Computed values

LiRhSiO4 (Imma, orthorhombic), compare: mixture by DFT-LDA → LDA equilibrium volume 9.34 Å3/atom, energy of formation ΔEf (DFT-LDA) -2.246 eV/atom
NaRuP (P4/nmm, tetragonal) by r2SCAN meta-GGA → mass density 4.87 g/cm^3, cohesive energy 4.27 eV/atom, density of states at the Fermi energy 0.21 per eV per atom
Li2Be(CO3)2 (P1, triclinic) by HSE06 hybrid DFT → theoretical Eg (direct) 7.28 eV, mass density 2.20 g/cm^3
KPdIO5 (Imma, orthorhombic) by r2SCAN+rVV10 → mass density 5.23 g/cm^3, cohesive energy 3.42 eV/atom
Pt3Au (R-3m, rhombohedral) by r2SCAN+rVV10 → mean atomic volume 16 Å3/atom
SrBi2Te4 (R-3m, rhombohedral) by r2SCAN+rVV10 → shear modulus 18 GPa, elastic modulus 46 GPa
Sm2Lu2BiSb (I4mm, tetragonal) by the Hubbard-I limit (on PBEsol, with multiplets scaled to measurement) → position of the empty 4f level relative to EF 0.45 eV, rare-earth valence (Hubbard-I) 3
CoCl2 (I41/amd, tetragonal) by r2SCAN+rVV10 → magnetic moment 1.0 μ_B/atom
Sr2VSb3O12 (P2, monoclinic), ISPIN = 1 by r2SCAN+U → mean atomic volume 14 Å3/atom
BaMn3P3 (Pmm2, orthorhombic) by r2SCAN meta-GGA → mean atomic volume 21 Å3/atom
ZnGeN2 (P-4m2) by r2SCAN meta-GGA → mass density 6.11 g/cm^3, energy above the convex hull of competing phases 50 meV atom⁻¹, cohesive energy 4.02 eV/atom
ScCoSn (Imm2, orthorhombic) by r2SCAN meta-GGA → maximum local magnetic moment 1.56 μ_B, magnetic polarization J 0.00 T, abs(P(EF)) 0.0 %, lowest energy among non-FM spin configurations, referenced to FM -17 meV per magnetic atom
cubic perovskite CsCaBr3 (Pm-3m, cubic) by r2SCAN0 → magnetic moment 0.0 μ_B/atom
Ra2HfWO6 (P4/mbm, tetragonal) by r2SCAN+U → E_form -3.1 eV/atom
IrAl3 (P63/mmc) by r2SCAN meta-GGA → K0 165 GPa, shear modulus 63 GPa, elastic modulus 168 GPa
Mn(TeO3)2 (P21/c, monoclinic) by DFT (PBE) → mass density 4.87 g/cm^3, energy above the convex hull of competing phases -13 meV atom⁻¹, cohesive energy 4.28 eV/atom
PaCI (R-3m, rhombohedral) by HSE06 hybrid DFT → theoretical bandgap 1.1 eV
Ca2EuPd4As4 (Pmmm, orthorhombic) by r2SCAN meta-GGA → magnetic moment 0.0 μ_B/atom
TiMo4B15 (R3m, rhombohedral) by DFT (PBE) → E_form -0.3 eV/atom
Gd2CuMnO6 (P21/c, monoclinic) by r2SCAN meta-GGA → magnetic moment 0.0 μ_B/atom
Ca2GaTaO6 (R-3, rhombohedral) by HSE06 hybrid DFT → mean atomic volume 12 Å3/atom
Ba2CaMg3P4 (P-4m2, tetragonal) by HSEsol → theoretical Eg (direct) 1.54 eV, mass density 3.43 g/cm^3, energy above the convex hull of competing phases 113 meV atom⁻¹
PbSe (Cmcm, orthorhombic), gap: HSE06, wavelength: 589, thickness: 500 by an independent-particle absorption spectrum (r2SCAN+rVV10, shifted to HSE06's gap) → theoretical absorption onset relative to the band gap 0.04 eV, variation of the optical absorption onset with polarisation 0.50 eV, α at λ = 589 nm 18.96 per μm, photovoltaic efficiency limit for an absorber thickness of 500 nm 31.6 %, real refractive index (589 nm) 4.98, optical birefringence at 589 nm 0.734 [measured: PbSe (Fm-3m): refractive index = 4.75 (at 10000 nm, 300 K)]
W2Ru5SnB2 (P4/mbm, tetragonal) by DFT (PBE) → bulk modulus B 276 GPa